1. As6 Ga7 Sb1 (space group I-4m2, tetragonal), +1.6% biaxial strain parallel to (001): GFN1-xTB (tight binding) volume per atom 25.1 Å³/atom
2. KRbCo2F6 (space group Fm-3m): PET-OMat-S (machine-learned potential) volume per atom 14.3 Å³/atom
3. antimony(V) oxide (space group P21/c, monoclinic), +1.6% biaxial strain parallel to (100): PET-MAD-S 1.6 (machine-learned potential) volume per atom 11.7 Å³/atom; vs lab value: unstrained Sb2O5 (C2/c): volume = 11.37 Å³/atom (diffraction)
4. PZO (space group Amm2, orthorhombic), -1.6% axial strain in the [100] direction: PBE volume per atom 14.8 Å³/atom; vs lab value: unstrained PbZrO3 (Amm2): volume = 14.36 Å³/atom (diffraction)
5. intermetallic AuCuIn8 (space group C222, orthorhombic), -4.5% biaxial strain parallel to (001): PBEsol volume per atom 22.5 Å³/atom
6. Ge1 Ni1 Pd1 Si1 (space group Pm, monoclinic), +3% biaxial strain parallel to (001): PBE volume per atom 14.8 Å³/atom
7. lanthanum arsenide (space group P63/mmc, hexagonal), initial structure: wurtzite: PBE+D3 volume per atom 35.6 Å³/atom; vs lab value: LaAs (Fm-3m): volume = 28.72 Å³/atom (diffraction)
8. tantalum digermanide (space group I4/mmm, tetragonal): SevenNet-l3i5 (machine-learned potential) volume per atom 16.7 Å³/atom; vs lab value: TaGe2 (P6222): volume = 15.79 Å³/atom (diffraction)
9. Al2PAs (space group P3m1), +1.5% uniaxial strain along [11-20]: LDA volume per atom 21.3 Å³/atom
10. Ba2SnPbO6 (barium tin lead oxide) (space group P4/mmm, tetragonal): BLYP volume per atom 16.8 Å³/atom
11. Nb3Si (niobium silicide) (space group I-4, tetragonal), -2.25% biaxial strain parallel to (001): SevenNet-0 (machine-learned potential) volume per atom 16.9 Å³/atom; vs lab value: unstrained Nb3Si (Pm-3m): volume = 18.79 Å³/atom (diffraction)
12. disilicon dinitride oxide (space group Imm2, orthorhombic): r2SCAN volume per atom 12.0 Å³/atom; vs lab value: Si2N2O (Cmc21): volume = 11.70 Å³/atom (diffraction)